Calculated properties

crystal, symmetry, system, observed, theory, remark, result
MgGaSbS, R3m, -, -, LDA, -, theoretical band gap 0.8 eV
CsLuCdTe3, Cmcm, -, "volume = 36.40 Å³/atom (293 K, diffraction)", r2SCAN, -, volume 38 Å³ per atom
Ga7AlTeSe7, P3m1, pressure: 2 GPa, -, evGW0@PBEsol, -, theoretical smallest direct gap 1.742 eV
SiH3Br (silyl bromide), Cmc2_1, -, -, HSE06+D3, without LO-TO splitting, top optical phonon 2290 cm⁻¹
CrFe5Pt, R3m, -, -, PBEsol, -, density of states within about 0.2 eV of the Fermi level 1.303 states/eV per atom; spin polarisation near the Fermi level -33.36 %; largest spin moment on one atom 2.695 μB
β-tin(II) selenide, Cmcm, "under uniaxial strain of +2% in the [001] direction, other dimensions fixed", -, r²SCAN+rVV10, -, mean electron mass 0.20 electron masses
B20 RuGe, P2_13, [001] axis strained uniaxially by +1.5%, -, r2SCAN, -, "energy relative to the unstrained cell 1.350 meV/atom; uniaxial stress, positive in tension 2.107 GPa"
NbMnC, P-62m, with the lattice vectors of HfMnC, -, TM, -, density of states within about 0.2 eV of the Fermi level 0.656 states/eV per atom